First-principles data

We ran DFT (PBEsol) on KAgCu2Br4 [I222] and found that its static dielectric constant κ is 8.2.
We ran r2SCAN meta-GGA on MgYScHfO₆ [R3] (biaxially strained by -2.4% in the (0001) plane) and found that its static dielectric constant κ is 14.8.
We ran r2SCAN meta-GGA on AcInSe₂ [P2₁/m] (lattice fixed to that of AcInTe₂) and found that its static dielectric constant κ is 36.1.
We ran r2SCAN meta-GGA on Cd3Zn3S2Se4 [Cm] and found that its static dielectric constant κ is 9.4.
We ran DFT (PBEsol) on beta-Y2Si2O7 [C2/m] (+1.5% biaxial strain in the (100) plane) and found that its static dielectric constant κ is 9.3.
When BaSiCl6 [Fm-3m] is calculated with DFT (PBEsol), the static dielectric constant κ is 7.7.
We ran PBEsol+D3(BJ) on BaRaCaSeO6 [F-43m] (on the lattice of BaRaCaTeO6) and found that its static dielectric constant κ is 20.9.
When Mg₃Zn₃S₂Te₃Se [Cm] (+1% strain applied along the [010] axis) is calculated with DFT (PBEsol), the static dielectric constant κ is 9.5.
We ran DFT (PBEsol) on beta-NaFeO2-type magnesium silicon nitride (-1.2% strain applied along the [100] axis) and found that its static dielectric constant κ is 8.8. Measurements on unstrained MgSiN2 (Pna21) find a static permittivity of 9.5 (powder).
We ran DFT (PBEsol) on Li₂ZnSiS₄ [I4̄] and found that its static dielectric constant κ is 7.5.
When K₂PdSe₂ [Immm] is calculated with r2SCAN meta-GGA, the static dielectric constant κ is 9.4.
We ran r2SCAN meta-GGA on CdMgZnSSe₂ [Cc] (+0.75% strain applied along the [010] axis) and found that its static dielectric constant κ is 8.4.
When K₂TlVSe₄ [I4̄2m] (at 0.5 GPa) is calculated with r2SCAN meta-GGA, the static dielectric constant κ is 13.1.
When Y₂InGaN₄ [Amm2] is calculated with DFT (PBEsol) (remark: doubtful), the static dielectric constant κ is 13.5.
When In₄Al₂AsP₅ [P3m1] is calculated with DFT (PBEsol) (remark: doubtful), the static dielectric constant κ is 13.2.
When CaCdNH [P6₃mc] is calculated with DFT (PBEsol), the static dielectric constant κ is 12.2.
We ran DFT (PBEsol) on Ba₂CaB₂O₆ [R3̄m] and found that its static dielectric constant κ is 13.0.
We ran DFT (PBEsol) on CsGeO₆I [P312] and found that its static dielectric constant κ is 7.6.
When CuCdScS3 [Cm] is calculated with DFT (PBEsol), the static dielectric constant κ is 10.9.
We ran DFT (PBEsol) on Mg₄GeSe₅ [I4/m] (biaxially strained by +1.5% in the (001) plane) (remark: doubtful: two programs disagree under PBEsol) and found that its static dielectric constant κ is 57.9.
When Ba₄Y₃LuO₁₀ [Cm] (biaxially strained by -2% in the (010) plane) is calculated with r2SCAN meta-GGA, the static dielectric constant κ is 16.1.
We ran r2SCAN meta-GGA on AgZnPO4 [I-4] (+0.8% biaxial strain in the (001) plane) and found that its static dielectric constant κ is 6.7.
When B₂PAs [Pmc2₁] is calculated with r2SCAN meta-GGA (remark: doubtful), the static dielectric constant κ is 9.1.
We ran r2SCAN meta-GGA on KLi₂F₃ [I4/mmm] (lattice fixed to that of RbLi₂F₃) and found that its static dielectric constant κ is 10.2.
We ran DFT (PBEsol) on In2GaAl2N5 [I-4m2] (remark: doubtful) and found that its static dielectric constant κ is 11.2.
We ran DFT (PBEsol) on BeCdSi₂As₄ [I4̄] (remark: doubtful) and found that its static dielectric constant κ is 14.1.
We ran r2SCAN+D3(BJ)-ATM on CaInO2I [C2/m] and found that its static dielectric constant κ is 9.3.
We ran DFT (PBEsol) on RbTaSI₃Cl [P1] and found that its static dielectric constant κ is 9.2.
We ran DFT (PBEsol) on CsAgSe [P4/nmm] (remark: doubtful) and found that its static dielectric constant κ is 13.1.
When LaScO₂Te [I4mm] is calculated with DFT (PBEsol), the static dielectric constant κ is 31.8.
When BaScLiSSe₂ [Cmcm] (biaxially strained by -1% in the (100) plane) is calculated with DFT (PBEsol), the static dielectric constant κ is 17.4.
We ran r2SCAN meta-GGA on CaAlGaSe₄ [Ama2] and found that its static dielectric constant κ is 11.6.